Simulation summary

When the (11-20) surface of CuGaTe2 [R-3m] (8.1 Å film) is calculated with rSCAN, the work function is 4.99 eV.

We ran r²SCAN on the (1 0 0) surface of LaTaO4 [I-4m2, no. 119] (d_slab = 4.0 Å) and found that its electron affinity is 2.22 eV.

When Ag_Pt (next to 4 Fe and 8 Ni) in Fe4Pt5Ni7 [P-4m2, no. 115] (20% Ag doping) is calculated with r²SCAN, the density of states within about 0.4 eV of the Fermi level is 0.636 states/eV per atom, the spin polarisation near the Fermi level is -57.87 %, the net spin moment of the cell is 19.83 μB and the largest spin moment on one atom is 3.373 μB.

We ran LDA on a nanosheet of NbHfSe2Te2 [P2/m, no. 10] (layer count 1) and found that its work function is 4.92 eV.

We ran PBEsol on a nanosheet of HfZrSnSe5S and found that its ionization potential is 5.81 eV.

We ran PBE+D3(BJ) on the (0 0 1) surface of NaCl-type BaS (d_slab = 16.1 Å) and found that its ionization potential is 4.19 eV. When BaS (cubic, Fm-3m) is measured, the ionisation energy is 4.9 eV (298 K, photoelectric threshold).

We ran PBE+D3 on body-centered cubic Li and found that its density of states within about 0.4 eV of the Fermi level is 0.480 states/eV per atom, its Drude plasma energy (mean over directions) is 6.862 eV and its resistivity times mean free path, ρλ (mean over directions) is 9.011 10⁻¹⁶ Ω m². When Li (Im-3m) is measured, the plasma energy is 6.4 eV (Drude fit to optical data).

We ran PET-OMat-S (machine-learned potential) on CoCu4 [C2/m, no. 12] and found that its volume is 11.6 Å³/atom.

We ran HSE06 on Li2Mn3NbO8 [C2/m, no. 12] and found that its theoretical gap between filled and empty levels is 1.881 eV and its largest spin moment on one atom is 3.760 μB.

When the (100) surface of Li2Mg [Cmcm] (12.2 Å film) is calculated with SevenNet-l3i5 (machine-learned potential), the surface energy is 0.37 J/m2.

We ran r²SCAN on Bi_S (site 2 of 2) in Zn2SSe [R3m, no. 160] (sublattice concentration 1/8) (remark: doubtful: the moment doesn't fit the electron count, so bands are partly filled on this k-mesh) and found that its net spin moment of the cell is 0.778 μB and its largest spin moment on one atom is 0.243 μB.

When the (100) surface of SnSi [I-4m2] (13.4 Å film) is calculated with SevenNet-0 (machine-learned potential), the surface energy is 0.26 J/m2.